Calculated properties

Within MACE-MPA-0 (machine-learned potential), Ga<sub>2</sub>Cd<sub>2</sub>AuAgTe<sub>6</sub> in P1 is found to have a bulk modulus B of 37 GPa.
Pd<sub>5</sub>CaSi in P4/mmm was studied in PBEsol, where its electrical resistivity at 300 K equals 9.7 μΩ·cm.
Experiment gives ZrPt3 (Pm-3m) a volume of 15.88 Å³/atom (diffraction). L12 ZrPt3 in Pm-3m was studied in LDA, where its volume equals 15.6 Å3/atom.
Within PBEsol, CuNi<sub>2</sub>Mo in P4/mmm is found to have an enthalpy of formation of -0.02 eV per atom.
Mg4NiTl in I422 was studied in PET-OMat-S (machine-learned potential), where its C44 equals 19.66 GPa and its ν (Hill average) equals 0.359.
In the lab, ScCuO2 (R-3m) shows an optical gap of 3.88 eV (3-layer polytype, powder, UV-vis absorption spectra). Within r2SCAN0, delafossite ScCuO2 in R-3m is found to have a computed direct band gap of 4.706 eV.
Within HSE06, Cs2AgTlF6 in Fm-3m is found to have a computed E<sub>g</sub> of 2.35 eV.
In experiments on TiMgO3 (geikielite (hexagonal), R-3), the refractive index is 2.19 (mean index). lithium niobate-type TiMgO<sub>3</sub> was studied in r2SCAN, where its lowest optical-branch frequency at the BZ center (negative for an imaginary mode) equals 250.0 1/cm, its direction-averaged optical dielectric constant equals 4.691, its orientationally averaged refractive index in the long-wavelength limit equals 2.166 and its signed birefringence (n<sub>ε</sub> − n<sub>ω</sub>) equals -0.113.
Within rVV10, Bi<sub>2</sub>MgTe<sub>4</sub> in R-3m (+2.4% shear strain between [0001] and [1-100]) is found to have a lowest optical-branch frequency at the BZ center (negative for an imaginary mode) of 26.84 1/cm.
Within r2SCAN+SOC, Sc<sub>6</sub>AsPS<sub>4</sub> in C2/m is found to have an enthalpy of formation of -2.01 eV per atom.
Within PBEsol, GaTiAs in P4/nmm is found to have a DOS near E<sub>F</sub> (about ±0.2 eV) of 0.651 states/eV per atom, a direction-averaged Drude plasma frequency of 5.154 eV, a basal-plane Drude plasma energy ħω_p of 5.360 eV, a c-axis Drude plasma frequency of 4.714 eV, a direction-averaged resistivity scaling figure of merit (ρ<sub>0λ</sub>) of 9.691 10⁻¹⁶ Ω m² and a ρ<sub>0λ</sub> within the basal plane of 9.220 10⁻¹⁶ Ω m².
FrCsAgInCl6 in F-43m was studied in r2SCAN+D3(BJ), where its enthalpy of formation equals -1.73 eV per atom.
Within PBEsol+DMFT, Co<sub>2</sub>ZrCa in P4/mmm (on the lattice of CaZrIr2) is found to have a largest long-lived d-shell local moment in the paramagnetic state of 0.408 μ_B, a highest instantaneous on-site magnetic moment of the d electrons of 1.450 μ_B and a ratio of the quasiparticle effective mass to the band mass of 1.874.
Within PET-MAD-S 1.6+D3(BJ) (machine-learned potential), ordered Ba<sub>0.75</sub>Ca<sub>0.25</sub>Te in Cmmm (-1% biaxial strain in the (001) plane) is found to have an energy difference ΔE with respect to the unstrained lattice of 1.628 meV atom⁻¹ and a half-trace of the in-plane stress tensor (compression negative) of -0.670 GPa.
CoCaS<sub>2</sub>O<sub>8</sub> in C2/m was studied in HSE06 (remark: without LO-TO splitting), where its highest phonon wavenumber at q = 0 (without LO–TO splitting) equals 1265 1/cm.
Experimentally, Al0.5In0.5N (alloy, wurtzite, P63mc) has an optical gap of 2.56 eV (film, sputtered on sapphire, degenerate n-type 10^20-10^21 cm-3, Burstein-Moss shifted). ordered Al<sub>0.5</sub>In<sub>0.5</sub>N in Pmn2<sub>1</sub> was studied in sX-LDA, where its computed E<sub>g</sub> equals 1.77 eV.